How well do first-principles methods describe BaAlBO3F2 (P63/m)?

### Lattice constant a
| source | value | notes |
|---|---|---|
| DFT (r2SCAN) | 4.886 Å | calculated |
| hybrid DFT (HSE06) | 4.889 Å | calculated |
| experiment | 4.882 Å | diffraction |

### Lattice constant c
| source | value | notes |
|---|---|---|
| hybrid DFT (HSE06) | 9.465 Å | calculated |
| DFT (r2SCAN) | 9.375 Å | calculated |
| experiment | 9.398 Å | diffraction |

### Volume
| source | value | notes |
|---|---|---|
| r2SCAN+D4 | 12.03 Å³/atom | calculated |
| r2SCAN+rVV10 | 11.9 Å³/atom | calculated |
| hybrid DFT (HSE06) | 12.25 Å³/atom | calculated |
| PET-MAD-S 1.6+D3(BJ) (machine-learned potential) | 11.9 Å³/atom | calculated |
| DFT (r2SCAN) | 12.11 Å³/atom | calculated |
| PET-OMAD-S (machine-learned potential) | 11.98 Å³/atom | calculated |
| DFT (PBEsol) | 11.94 Å³/atom | calculated |
| experiment | 12.12 Å³/atom | diffraction |